Computed values

crystal; symmetry; case; functional; remark; result; experimental value
copper dialuminide (CuAl₂); Cmmm, No. 65; (010) surface plane, 11.6 Å film; PW91; -; density of states within about 0.2 eV of the Fermi energy 0.369 states/eV per atom; -
ThS₃; P2₁/m, No. 11; -; rVV10; -; "Hill-averaged shear modulus G_H 17.51 GPa; VRH-averaged elastic modulus E 45.30 GPa; highest Gamma-point phonon wavenumber of the calculated cell 472.7 cm^-1; Poisson's ratio (Voigt–Reuss–Hill average) 0.293"; -
W; Im-3m; -; r²SCAN+SOC; -; density of states within about 0.4 eV of the Fermi energy 0.392 states/eV per atom; -
zinc blende Sn₀.₅Ge₀.₅; -; (110) surface plane, 6.6 Å film, hydrogen-capped; optB88-vdW; -; E_vac − E_CBM 4.02 eV; -
LaNiBP; P4/nmm, No. 129; (100) surface plane, 12.1 Å film; r2SCAN; -; density of states within about 0.2 eV of the Fermi energy 0.329 states/eV per atom; -
ordered Zr₀.₅Ti₀.₅N; R3̄m, No. 166; neutral zirconium vacancy (V(Zr)), 32-atom cell, from the pure elements; optB86b-vdW; doubtful: it includes the strain energy of another functional's geometry; E_form 2.93 eV; -
α-germanium monosulfide; -; ultrathin sheet, 3 layers; HSE06@PBE; -; calculated bandgap 1.98 eV; GeS (Pnma): band gap 1.6 eV (nanostructure, 60 layers, absorption edge)
SbScSe₂Te; R3m, No. 160; ultrathin sheet, 3 layers; PET-OMat-S+D3(BJ) (machine-learned potential); -; cleavage energy E_cl 0.53 J/m2; -
Sc₂Al₃InN₆; C2/m, No. 12; -; SCAN; doubtful: it includes the strain energy of another functional's geometry; ΔH_mix relative to Sc₅InN₆ (C2/m) and Al₅InN₆ (C2/m) 158.6 meV per atom; -
Zr₄Co₄Bi₃Sb; P4̄3m, No. 215; -; PBE; -; "directionally averaged hole effective mass (harmonic mean) 1.223 m_e; Hill-averaged shear modulus G_H 66.35 GPa; VRH-averaged elastic modulus E 168.8 GPa; highest Gamma-point phonon wavenumber of the calculated cell 240.3 cm^-1; ΔH_mix relative to ZrCoBi (F4̄3m) and ZrCoSb (F4̄3m) 2.519 meV per atom; Poisson's ratio (Voigt–Reuss–Hill average) 0.272"; -
2H-WSSe; -; ultrathin sheet, 2 layers; SevenNet-0+D3(BJ) (machine-learned potential); -; cleavage energy E_cl 0.56 J/m2; -
alpha-lead(II) oxide; -; ultrathin sheet, 3 layers; RPBE; -; ionisation energy 4.05 eV; -
CrTiZrN3; Imm2; -; MACE-MPA-0 (machine-learned potential); -; lowest Γ-point phonon frequency excluding acoustic modes (imaginary reported as negative) 119.6 cm^-1; -
ZrPtGe₂; Pmn2₁, No. 31; -; r2SCAN; -; density of states within about 0.4 eV of the Fermi energy 0.347 states/eV per atom; -
SnGe3; R3m; (11-20) surface, 8.3 Å film, hydrogen-capped; PBE+D3; -; calculated bandgap 0.80 eV; -
ordered PtGe₀.₅Si₀.₅; -; (010)-oriented film, about 12 Å thick (on the ordered crystal's own axes), with Pb for the outermost Ge; PBEsol; -; "mean distance to the closest neighbouring atom 2.432 Å; vertical distance between the top and bottom atoms 11.35 Å; substituent–host NN distance in the slab 2.823 Å"; -
LaNiSnH₂; P6₃/mmc, No. 194; (112̄0) surface plane, 8.9 Å film; PBE; -; density of states within about 0.2 eV of the Fermi energy 0.543 states/eV per atom; -
AlB₂N₃; I4̄m2, No. 119; (100) surface plane, 8.1 Å film; PBEsol; -; calculated direct band gap 1.441 eV; -
InCrO2Cl2; Pmm2; Sn substituting for Cr, 1 in 4; rev-vdW-DF2; -; "total spin moment per cell 8.001 μB; maximum local spin moment 2.744 μB"; -
3C-silicon carbide; F4̄3m, No. 216; boron atom occupying a carbon lattice site (B(C)), 1 in 16; PBE; doubtful; "total spin moment per cell 0.330 μB; maximum local spin moment 0.019 μB"; -
Nb3CN2; P-6m2; P substituting for C, 1 in 4; r2SCAN; doubtful: the average over energy may be far from the value at the Fermi level itself, and can even change the other way; density of states within about 0.4 eV of the Fermi energy 0.359 states/eV per atom; -
YTaO4; P21; (001) surface, 5.3 Å film; PBEsol; -; calculated bandgap 2.47 eV; YTaO4 (phase not stated): optical gap 5.1 eV (undoped, absorption and luminescence spectra)
Zr3RuW2Si3; -; (010) film, about 12 Å thick ({10-10} on the underlying hexagonal axes), with Ti for the outermost Si; PBE; -; density of states within about 0.2 eV of the Fermi energy 0.895 states/eV per atom; -
ordered Sn₀.₇₅Ge₀.₂₅O₂; Immm, No. 71; indium atom occupying a tin lattice site (In(Sn)) (site 1 of 2), 1 in 6; LDA; doubtful; "total spin moment per cell 0.000 μB; maximum local spin moment 0.000 μB"; -